crystal & symmetry & system & method & computed E$_{g}$^dir [eV] & observed \\
\hline
LiAgO & F-43m & - & DFT-HSE06 & 0.175 & - \\
YGa$_{3}$N$_{4}$ & No. 6 & using the InGa$_{3}$N$_{4}$ cell parameters & DFT-PBE & 1.807 & - \\
B4 ZnO & - & +1% axial strain in the [0001] direction & HSE06@PBE & 2.419 & unstrained ZnO (wurtzite, P63mc): band gap = 3.4 eV (300 K) \\
vacancy-ordered double perovskite cesium hexachloroplatinate & - & - & PBE0@PBE & 4.155 & optical gap = 2.16 eV (powder) \\
cristobalite-type BPO4 & I-4 & -1.6% biaxial strain in the (001) plane & mBJ & 10.37 & - \\
Pb$_{2}$SbBr & No. 156 & +1.5% biaxial strain in (0001), no Poisson relaxation & DFT-r2SCAN & 0.724 & - \\
GeSiN$_{2}$O & No. 9 & +1.5% biaxial strain parallel to (010) & DFT (LDA) & 3.711 & - \\
antifluorite Li$_{2}$Se & No. 225 & +1.5% biaxial strain parallel to (110) & DFT-HSE06 & 4.133 & - \\
calcite-type GaBO$_{3}$ & - & +3% biaxial strain parallel to (0001) & PBE0@PBE & 5.694 & - \\
AsP & - & two-dimensional crystal, biaxially strained in plane by +1.5% & HSE06@PBE & 1.529 & - \\
ferroelectric LiNbO3 & R3c & started as Cc & HSE06@PBE & 5.483 & smallest direct gap = 3.9 eV (single crystal, 298 K, direct transition) \\
BaSrZr2O6 & Amm2 & - & HSEsol & 5.097 & - \\